Ag2AlBS4 [C2]; EV93; onset of strong absorption (10 per μm): 3.400 eV; reflectance at 589 nm: 21.15 %; refractive index at 589 nm: 2.703; extinction coefficient at 589 nm: 0.000; refractive index at 193 nm: 2.394; extinction coefficient at 193 nm: 1.592
SnPb5O8 [P2/m]; hybrid DFT (HSE06); onset of strong absorption (10 per μm): 3.368 eV; reflectance at 589 nm: 17.81 %; refractive index at 589 nm: 2.460; extinction coefficient at 589 nm: 0.000; refractive index at 193 nm: 2.386; extinction coefficient at 193 nm: 1.449
orthorhombic PbCaZnS<sub>3</sub> [Cmcm]; hybrid DFT (HSE06); onset of strong absorption (10 per μm): 3.564 eV; reflectance at 589 nm: 21.19 %; refractive index at 589 nm: 2.706; extinction coefficient at 589 nm: 0.000; refractive index at 193 nm: 1.718; extinction coefficient at 193 nm: 2.248
monoclinic BaSrIn<sub>4</sub>O<sub>8</sub> [Pm]; GW (G₀W₀@HSE06); onset of strong absorption (10 per μm): 5.006 eV; reflectance at 589 nm: 9.318 %; refractive index at 589 nm: 1.879; extinction coefficient at 589 nm: 0.000; refractive index at 193 nm: 2.183; extinction coefficient at 193 nm: 0.384
monoclinic ordered Sn<sub>0.5</sub>Si<sub>0.5</sub> [P2<sub>1</sub>]; r2SCAN+rVV10; onset of strong absorption (10 per μm): 1.291 eV; reflectance at 589 nm: 59.28 %; refractive index at 589 nm: 5.889; extinction coefficient at 589 nm: 3.223; refractive index at 193 nm: 0.754; extinction coefficient at 193 nm: 2.442
tetragonal ZnSe [P4<sub>2</sub>/mnm]; MVS; onset of strong absorption (10 per μm): 4.175 eV; reflectance at 589 nm: 17.11 %; refractive index at 589 nm: 2.411; extinction coefficient at 589 nm: 0.000; refractive index at 193 nm: 2.296; extinction coefficient at 193 nm: 1.765 [measured: ZnSe (F-43m): refractive index 2.42 (infrared)]
CsZnAgS2 [Cmme]; DFT-PBEsol; onset of strong absorption (10 per μm): 2.987 eV; reflectance at 589 nm: 21.18 %; refractive index at 589 nm: 2.705; extinction coefficient at 589 nm: 0.004; refractive index at 193 nm: 1.792; extinction coefficient at 193 nm: 1.630
monoclinic InAl<sub>3</sub>GaSb<sub>5</sub> [Cm]; GW (G₀W₀@r2SCAN); onset of strong absorption (10 per μm): 2.461 eV; reflectance at 589 nm: 35.49 %; refractive index at 589 nm: 3.935; refractive index at 193 nm: 0.997; extinction coefficient at 193 nm: 2.559
monoclinic Cu<sub>2</sub>ZnGa<sub>2</sub>S<sub>5</sub> [Cm]; DFT (r2SCAN); onset of strong absorption (10 per μm): 2.616 eV; reflectance at 589 nm: 24.23 %; refractive index at 589 nm: 2.909; extinction coefficient at 589 nm: 0.277; refractive index at 193 nm: 2.666; extinction coefficient at 193 nm: 1.758
NaTePO5 [P-1]; LC-ωPBE; onset of strong absorption (10 per μm): 10.55 eV; reflectance at 589 nm: 5.036 %; refractive index at 589 nm: 1.579; extinction coefficient at 589 nm: 0.000; refractive index at 193 nm: 1.669; extinction coefficient at 193 nm: 0.000
rhombohedral Ir<sub>4</sub>BiSb<sub>3</sub>Se<sub>4</sub> [R3]; TASK; onset of strong absorption (10 per μm): 2.011 eV; reflectance at 589 nm: 45.73 %; refractive index at 589 nm: 5.080; extinction coefficient at 589 nm: 0.688; refractive index at 193 nm: 1.894; extinction coefficient at 193 nm: 2.362
monoclinic LiAg<sub>2</sub>VS<sub>3</sub>Se [Cm]; DFT (r2SCAN); onset of strong absorption (10 per μm): 1.931 eV; reflectance at 589 nm: 26.64 %; refractive index at 589 nm: 2.782; extinction coefficient at 589 nm: 0.930; refractive index at 193 nm: 2.033; extinction coefficient at 193 nm: 0.932
orthorhombic MoSSe [Pnnm]; HSE06+D3; onset of strong absorption (10 per μm): 2.278 eV; reflectance at 589 nm: 36.83 %; refractive index at 589 nm: 4.088; extinction coefficient at 589 nm: 0.033; refractive index at 193 nm: 2.522; extinction coefficient at 193 nm: 2.493
rhombohedral Mg<sub>2</sub>GaAl<sub>3</sub>O<sub>8</sub> [R3m]; BEEF-vdW; onset of strong absorption (10 per μm): 5.235 eV; reflectance at 589 nm: 8.252 %; refractive index at 589 nm: 1.806; extinction coefficient at 589 nm: 0.000; refractive index at 193 nm: 1.983; extinction coefficient at 193 nm: 0.272
monoclinic IrRhP<sub>4</sub> [Pc]; DFT (LDA); onset of strong absorption (10 per μm): 1.534 eV; reflectance at 589 nm: 46.28 %; refractive index at 589 nm: 4.991; extinction coefficient at 589 nm: 1.127; refractive index at 193 nm: 1.944; extinction coefficient at 193 nm: 2.517
Sr2TeSe5 [Cmm2]; B3LYP; onset of strong absorption (10 per μm): 2.926 eV; reflectance at 589 nm: 26.73 %; refractive index at 589 nm: 3.141; extinction coefficient at 589 nm: 0.000; refractive index at 193 nm: 1.968; extinction coefficient at 193 nm: 1.645
monoclinic ordered CdS<sub>0.75</sub>Se<sub>0.25</sub> [Cm]; GW (G₀W₀@HSE06); onset of strong absorption (10 per μm): 3.447 eV; reflectance at 589 nm: 18.59 %; refractive index at 589 nm: 2.515; extinction coefficient at 589 nm: 0.042; refractive index at 193 nm: 2.842; extinction coefficient at 193 nm: 1.212 [measured: CdS0.75Se0.25 (alloy, P63mc): refractive index 2.32 (film, transmission)]
monoclinic Sn<sub>2</sub>Ge<sub>3</sub>STe<sub>4</sub> [Cm]; DFT (r2SCAN); onset of strong absorption (10 per μm): 0.821 eV; reflectance at 589 nm: 71.40 %; refractive index at 589 nm: 4.491; extinction coefficient at 589 nm: 5.715; refractive index at 193 nm: 1.327; extinction coefficient at 193 nm: 1.945
CsHg2TlTe4 [I222]; hybrid DFT (HSE06); onset of strong absorption (10 per μm): 2.215 eV; reflectance at 589 nm: 31.57 %; refractive index at 589 nm: 3.556; extinction coefficient at 589 nm: 0.172; refractive index at 193 nm: 1.773; extinction coefficient at 193 nm: 1.631
monoclinic Mg<sub>2</sub>Cd<sub>3</sub>SSe<sub>4</sub> [Cm]; hybrid DFT (HSE06); onset of strong absorption (10 per μm): 3.470 eV; reflectance at 589 nm: 17.83 %; refractive index at 589 nm: 2.461; extinction coefficient at 589 nm: 0.014; refractive index at 193 nm: 2.354; extinction coefficient at 193 nm: 1.659
Mg4Te3Se [Pm-3m]; DFT-PBEsol; onset of strong absorption (10 per μm): 2.693 eV; reflectance at 589 nm: 30.90 %; refractive index at 589 nm: 3.503; extinction coefficient at 589 nm: 0.025; refractive index at 193 nm: 1.429; extinction coefficient at 193 nm: 2.787
monoclinic Be<sub>2</sub>Si<sub>2</sub>SbAs<sub>3</sub> [C2]; evGW@r2SCAN; onset of strong absorption (10 per μm): 2.933 eV; reflectance at 589 nm: 31.15 %; refractive index at 589 nm: 3.526; extinction coefficient at 589 nm: 0.016; refractive index at 193 nm: 1.855; extinction coefficient at 193 nm: 2.982
triclinic Y<sub>5</sub>BiSc<sub>2</sub>O<sub>12</sub> [P1]; DFT-PBEsol; onset of strong absorption (10 per μm): 3.904 eV; reflectance at 589 nm: 15.01 %; refractive index at 589 nm: 2.265; extinction coefficient at 589 nm: 0.000; refractive index at 193 nm: 2.456; extinction coefficient at 193 nm: 1.350
monoclinic MgAs<sub>4</sub> [P2<sub>1</sub>/c]; r2SCAN+rVV10; onset of strong absorption (10 per μm): 1.868 eV; reflectance at 589 nm: 38.46 %; refractive index at 589 nm: 4.142; extinction coefficient at 589 nm: 0.694; refractive index at 193 nm: 1.535; extinction coefficient at 193 nm: 2.513